DFT results

Within GGA-PBEsol, MgZnO2 (space group P3m1, #156) ((10-10) in-plane biaxial strain of -2%) (remark: without LO-TO splitting) is found to have a maximum zone-center phonon frequency (no LO-TO splitting) of 661 cm⁻¹.
Within PBE+D3(BJ), Zn2PCl (space group P3m1, #156) (remark: without LO-TO splitting) is found to have a maximum zone-center phonon frequency (no LO-TO splitting) of 355 cm⁻¹.
As measured, unstrained Sb (R-3m) has a highest zone-centre phonon of 150.8 cm⁻¹ (single crystal, 290 K, femtosecond pump-probe reflectivity). rhombohedral elemental antimony (space group R-3m, #166) ((0001) in-plane biaxial strain of +1.2%) was studied in GGA-PBEsol (remark: without LO-TO splitting), where its maximum zone-center phonon frequency (no LO-TO splitting) equals 133 cm⁻¹.
Si4C3Ge (space group P-43m) was studied in LDA (remark: without LO-TO splitting), where its maximum zone-center phonon frequency (no LO-TO splitting) equals 661 cm⁻¹.
Within GFN1-xTB (tight binding), Ti4CN3 (space group Pm-3m) (at 10 GPa) (remark: without LO-TO splitting) is found to have a maximum zone-center phonon frequency (no LO-TO splitting) of 577 cm⁻¹.
Ba2GaTaO6 (space group P4/mmm, #123) ((100) in-plane biaxial strain of -1.2%) was studied in MACE-MPA-0 (machine-learned potential) (remark: without LO-TO splitting), where its maximum zone-center phonon frequency (no LO-TO splitting) equals 693 cm⁻¹.
Mg6CdZnO8 (space group Cmmm, #65) was studied in MACE-MPA-0 (machine-learned potential) (remark: without LO-TO splitting), where its maximum zone-center phonon frequency (no LO-TO splitting) equals 560 cm⁻¹.
In experiments on KBr (Fm-3m), the highest zone-centre phonon is 115 cm⁻¹ (film, far-infrared transmission). Within GGA-PBEsol, rock-salt potassium bromide (space group Fm-3m, #225) (remark: without LO-TO splitting) is found to have a maximum zone-center phonon frequency (no LO-TO splitting) of 114 cm⁻¹.
SnSiO4 (space group Cmmm) (+4.5% shear strain between [100] and [010]) was studied in GGA-PBEsol (remark: without LO-TO splitting), where its maximum zone-center phonon frequency (no LO-TO splitting) equals 823 cm⁻¹.
SnTiS2Se2 (space group P3m1, #156) ((0001) in-plane biaxial strain of +1%) was studied in rVV10 (remark: without LO-TO splitting), where its maximum zone-center phonon frequency (no LO-TO splitting) equals 313 cm⁻¹.
Within LDA, In2SeS (space group P-3m1) (remark: without LO-TO splitting) is found to have a maximum zone-center phonon frequency (no LO-TO splitting) of 283 cm⁻¹.
MnFeNi2 (space group I-4m2, #119) was studied in PET-OMat-S (machine-learned potential) (remark: without LO-TO splitting), where its maximum zone-center phonon frequency (no LO-TO splitting) equals 264 cm⁻¹.
In experiments on BaTiO3 (Amm2), the highest zone-centre phonon is 532 cm⁻¹ (Raman scattering). Within GGA-PBEsol, BaTiO3 (space group Amm2) (remark: without LO-TO splitting) is found to have a maximum zone-center phonon frequency (no LO-TO splitting) of 520 cm⁻¹.
A 2D sheet of indium(II) telluride (+1% in-plane biaxial strain) was studied in GGA-PBE (remark: without LO-TO splitting), where its maximum zone-center phonon frequency (no LO-TO splitting) equals 192 cm⁻¹.
Within MACE-MPA-0 (machine-learned potential), GaNbC2 (space group P63mc, #186) ((11-20) in-plane biaxial strain of +3%) (remark: doubtful: it relaxed to a cell whose proportions differ from the given one's by over 8%; without LO-TO splitting) is found to have a maximum zone-center phonon frequency (no LO-TO splitting) of 515 cm⁻¹.
copper metastannate (space group R32, #155) was studied in SevenNet-l3i5 (machine-learned potential) (remark: without LO-TO splitting), where its maximum zone-center phonon frequency (no LO-TO splitting) equals 573 cm⁻¹.